DFT results

We ran DFT-LDA on L12 Ni₃Fe and found that its enthalpy of formation is -0.1 eV atom⁻¹.
As measured, HfSiO4 (I41/amd) has a volume of 10.73 Å³/atom (diffraction). We ran MACE-MPA-0 (machine-learned potential) on hafnium silicate (HfSiO₄) in P6₃mc, No. 186 and found that its volume per atom is 23 A^3/atom.